ordered SrCaSi0.5Ge0.5 in Pmn2_1 | PET-MAD-S 1.6 (machine-learned potential) (remark: without LO-TO splitting) | highest optical phonon frequency at Γ: 238 cm^-1
HgZnSeTe in P3m1 | DFT-LDA (remark: without LO-TO splitting) | highest optical phonon frequency at Γ: 189 cm^-1
GaAl2AsSb2 in P3m1 | PET-OMat-S (machine-learned potential) (remark: without LO-TO splitting) | highest optical phonon frequency at Γ: 344 cm^-1
AgGaO2 in I-42d | MACE-MPA-0 (machine-learned potential) (remark: without LO-TO splitting) | highest optical phonon frequency at Γ: 670 cm^-1 [expt.: AgGaO2 (3-layer polytype, R-3m): highest zone-centre phonon = 674 cm⁻¹ (powder, Raman)]
NbCo2Al in P4/mmm | PET-OMat-S (machine-learned potential) (remark: without LO-TO splitting) | highest optical phonon frequency at Γ: 335 cm^-1
Mg5Zn2O7 in C2/m | rigid-ion Morse (force field) (remark: without LO-TO splitting) | highest optical phonon frequency at Γ: 658 cm^-1
IrCuAl4 in I422 | DFT (PBE) (remark: without LO-TO splitting) | highest optical phonon frequency at Γ: 336 cm^-1
FeNiF4 in Cmmm | DFT (PBEsol) (remark: without LO-TO splitting) | highest optical phonon frequency at Γ: 444 cm^-1